CuAgSr2Se4 [C2/m, monoclinic]
functional: PBEsol
mean first-shell distance ⟨R⟩ for the Se site: 2.437 angstrom

ZrInSe [P4/nmm]
functional: SevenNet-0 (machine-learned potential)
cell volume per atom: 22.2 Å^3/atom

Zn3Cd2MgO6 [P3m1, trigonal]
functional: HSE06
E_form: -1.52 eV atom⁻¹

α-Ti [P63/mmc], +1.2% biaxial strain in the (10-10) plane
functional: EAM (force field)
cell volume per atom: 17.9 Å^3/atom
experiment: unstrained Ti (P63/mmc): volume = 17.64 Å³/atom (diffraction)

ordered Ga2Te1.5Se1.5 [P1, triclinic], at 2 GPa
functional: HSE06
calculated smallest valence-to-conduction band gap at the same k-point: 2.003 eV

Cu2O [Pn-3m], +4.5% shear strain between [110] and [001]
functional: LDA
remark: without LO-TO splitting
highest phonon wavenumber at q = 0 (without LO–TO splitting): 697 cm^-1
experiment: unstrained Cu2O (cuprite, Pn-3m): highest zone-centre phonon = 605 cm⁻¹ (single crystal, infrared reflectance with Kramers-Kronig transformation)

CdTiMg2 [P4/mmm, tetragonal]
functional: HSE06
remark: not the ground state
E_form: -0.01 eV atom⁻¹

ordered Rb0.5Cs0.5ZnAs [P-3m1, trigonal]
functional: r2SCAN
minimum optical phonon frequency ω_min at the Γ point (imaginary modes negative): 43.86 cm^-1

α-PbO2-type GeO2 [Pbcn, orthorhombic]
functional: PBEsol
remark: without LO-TO splitting
highest phonon wavenumber at q = 0 (without LO–TO splitting): 784 cm^-1
experiment: GeO2 (rutile, P42/mnm): highest zone-centre phonon = 870 cm⁻¹ (single crystal, B2g, Raman)

Al5In [Pmmm, orthorhombic]
functional: PET-OMat-S (machine-learned potential)
remark: doubtful: it relaxed to a cell whose proportions differ from the given one's by over 8%
incompressibility: 56 GPa

Ba4N2HCl [R-3m], on the lattice of Sr4N2HCl
functional: PBE0
minimum optical phonon frequency ω_min at the Γ point (imaginary modes negative): 40.66 cm^-1

SnAuSb [P3m1, trigonal]
functional: PET-MAD-S 1.6 (machine-learned potential)
remark: without LO-TO splitting
highest phonon wavenumber at q = 0 (without LO–TO splitting): 142 cm^-1

WHf3C4 [Pm-3m, cubic]
functional: PBEsol
remark: without LO-TO splitting
highest phonon wavenumber at q = 0 (without LO–TO splitting): 600 cm^-1

TaBiSrBaO6 [Cm, monoclinic]
functional: LC-ωPBE+SOC
minimum optical phonon frequency ω_min at the Γ point (imaginary modes negative): 36.27 cm^-1

AlCu2Ta [Fm-3m, cubic]
functional: LDA
remark: without LO-TO splitting
highest phonon wavenumber at q = 0 (without LO–TO splitting): 277 cm^-1

scheelite-type CaSeO4
functional: LDA
E_form: -1.96 eV atom⁻¹
experiment: CaSeO4 (phase not stated): formation enthalpy = -265.25 kcal/mol, or -1.9171 eV/atom (298 K)